{"formula": "ordered InTe₀.₅Se₀.₅", "sg": "R3m", "xc": "PBE+D3(BJ)", "bulk modulus [GPa]": 25}
{"formula": "Sb8Te9", "sg": "R-3m", "case": "+2% uniaxial strain along [11-20]", "xc": "PBE+D3(BJ)", "lattice constant c [Å]": 99.59, "density [g/cm³]": 6.585, "mean distance to the nearest neighbour [Å]": 3.018, "shortest distance from Te to its first shell of neighbours [Å]": 2.998, "longest distance from Te to its first shell of neighbours [Å]": 3.167, "mean transverse strain [%]": -0.699, "experimental value": "unstrained Sb8Te9 (R-3m): a = 4.274, c = 102.69 Å (293 K, diffraction)"}
{"formula": "ordered Zr₀.₅Ti₁.₅VN₃", "sg": "Pmm2", "xc": "rSCAN", "remark": "doubtful: it includes the strain energy of another functional's geometry", "energy of formation [eV per atom]": -1.68}
{"formula": "TiSn₃S₇Se", "sg": "P3m1", "xc": "HSE", "calculated band gap [eV]": 0.93}
{"formula": "AlGaAs2", "sg": "Pmn21", "xc": "GGA-PBEsol", "volume [Å³ per atom]": 23.0}
{"formula": "AlN", "sg": "F-43m", "xc": "HSE06@PBE", "calculated band gap [eV]": 4.61, "experimental value": "band gap 5.34 eV (zinc blende, indirect)"}
{"formula": "Cu6GaBi", "sg": "P-6m2", "case": "-0.5% biaxial strain in the (0001) plane", "xc": "GGA-PBE", "lattice constant a [Å]": 5.646, "lattice constant c [Å]": 4.230, "density [g/cm³]": 9.386, "mean distance to the nearest neighbour [Å]": 2.598, "shortest distance from Bi to its first shell of neighbours [Å]": 2.792, "longest distance from Bi to its first shell of neighbours [Å]": 2.823}
{"formula": "TaNbN2", "sg": "P3m1", "xc": "GGA-PBEsol", "density of states within about 0.2 eV of the Fermi level [states/eV per atom]": 0.249, "mean Fermi velocity [10⁵ m/s]": 3.353}